DFT results

formula; space group; case; method; remark; average volume per atom [Å³/atom]; lab value
bct Si; I4/mmm, tetragonal; -; PBE; -; 21.6; Si (Fd-3m): volume 20.02 Å³/atom (298 K, diffraction)
zinc hafnium tin oxide Zn₂HfSnO₆; R3, rhombohedral; -; SevenNet-l3i5 (machine-learned potential); -; 11.8; -
C15 CaPd2; Fd-3m; at 4 GPa; MACE-MPA-0 (machine-learned potential); -; 18.6; -
yttrium scandium indium nitride Y₂ScInN₄; C2/m, monoclinic; -1% biaxial strain in the (100) plane; PBE; -; 13.3; -
lead hafnium ruthenium oxide Pb₂HfRuO₆; Fm3̄m, cubic; +1.5% uniaxial strain along [110]; PBEsol; -; 13.0; -
1T-TaS2; P-3m1; at 2 GPa; LDA; -; 17.2; TaS2 (Fmm2) at ambient pressure: volume 35.06 Å³/atom (diffraction)
HfVS3Se; P3m1; -; rev-vdW-DF2; -; 20.2; -
CaCdSSe; Pmm2, orthorhombic; -; PBE; -; 30.6; -
yttrium indium gallium nitride Y₂InGaN₄; R3m, rhombohedral; -; PET-OMat-S+D3(BJ) (machine-learned potential); -; 12.8; -
Au₃Ag₂In₂Sn₃ intermetallic; Pm, monoclinic; at 3 GPa; PBEsol; -; 21.0; -
Cr₃BC₂; P6₃mc, hexagonal; -; PBE; -; 9.5; -
InB₃P₄; P4̄3m, cubic; -; MACE-MPA-0 (machine-learned potential); -; 14.8; -
BaCO₃; P6₃/mmc, hexagonal; -; PBEsol; -; 13.9; BaCO3 (Pnma): volume 15.19 Å³/atom (diffraction)
In₆PAs₄Sb; P3m1, trigonal; -1.2% uniaxial strain along [0001]; PET-OMat-S (machine-learned potential); -; 30.0; -
Cu3TaSe2S2; Cmm2; -1% biaxial strain in the (001) plane; LDA; -; 19.8; -
indium aluminum arsenide InAl₂As₃; I4̄m2, tetragonal; -; GFN1-xTB (tight binding); doubtful: it relaxed to a cell whose proportions differ from the given one's by over 8%; 23.0; -
NiAg₂Hg intermetallic; C2/m, monoclinic; -0.8% biaxial strain in the (100) plane; MACE-MPA-0 (machine-learned potential); -; 17.1; -
cadmium zinc sulfide CdZnS₂; P4̄m2, tetragonal; -; PBEsol; -; 21.9; -
magnesium mercury zinc oxide Mg₂HgZnO₄; P4/mmm, tetragonal; -; MACE-MPA-0 (machine-learned potential); -; 11.5; -
vacancy-ordered double perovskite K₂PtBr₆; Fm3̄m, cubic; at 2 GPa; r2SCAN; -; 28.3; K2PtBr6 (Fm-3m) at ambient pressure: volume 30.80 Å³/atom (diffraction)
6H-SiC; -; +1% biaxial strain in the (0001) plane; GFN1-xTB (tight binding); -; 11.5; unstrained SiC (6-layer polytype, P63mc): volume 10.36 Å³/atom (diffraction)
TaSbO₅; I4mm, tetragonal; at 7.5 GPa; PBE; -; 17.8; -
L12 FePt3; Pm-3m; -; PBEsol; not the ground state; 14.3; volume 14.42 Å³/atom (diffraction)
lead tantalum oxide PbTaO₃; Pm3̄m, cubic; -; MACE-MPA-0 (machine-learned potential); -; 13.7; -
strontium lead nickel oxide SrPbNi₄O₆; Cmmm, orthorhombic; -; PBE; -; 13.8; -
Ti₂NbCo₉ intermetallic; Cmmm, orthorhombic; +3.6% uniaxial strain along [100]; r2SCAN; -; 11.5; -
YLuF6; P2/m; -; SevenNet-l3i5 (machine-learned potential); -; 14.5; -
ZrSbS₂; Pmm2, orthorhombic; -; PBE; -; 22.6; -
PbSb2O6-type SrSb2O6; P-31m; -; RPBE; -; 16.0; volume 14.35 Å³/atom (294 K, diffraction)
low-temperature 4H-SrMnO₃; -; +1.5% biaxial strain in the (001) plane; PBEsol; not the ground state; 11.8; unstrained SrMnO3 (P63/mmc): volume 11.64 Å³/atom (diffraction)
FePd₂Pt intermetallic; Pmmm, orthorhombic; -0.8% uniaxial strain along [010]; SevenNet-l3i5 (machine-learned potential); -; 14.6; -
Au; -; +0.8% biaxial strain in the (001) plane; PBEsol; -; 17.0; unstrained Au (Fm-3m): volume 16.96 Å³/atom (diffraction)